Pt3In2 (P63/mmc): calculated and measured properties

Lattice constant c
- expt.: 13.692 Å (hexagonal Pt3Tl2 type, 300 K, x-ray powder diffraction)
- calculated, PBEsol: 13.7 Å
- calculated, r2SCAN: 13.84 Å

Band gap
- expt.: 0 eV (a metal, no gap)
- calculated, OFR2: 0.00 eV
- calculated, r2SCAN: 0.00 eV
- calculated, rev-vdW-DF2: 0.00 eV
- calculated, PBE: 0.00 eV
- calculated, revPBE: 0.00 eV
- calculated, LDA: 0.00 eV
- calculated, MS1: 0.00 eV
- calculated, PW91: 0.00 eV
- calculated, PBEsol: 0.00 eV
- calculated, LAK: 0.00 eV
- calculated, r2SCAN+rVV10: 0.00 eV

Lattice constant a
- expt.: 5.576 Å (hexagonal Pt3Tl2 type, 300 K, x-ray powder diffraction)
- calculated, PBEsol: 5.576 Å
- calculated, r2SCAN: 5.612 Å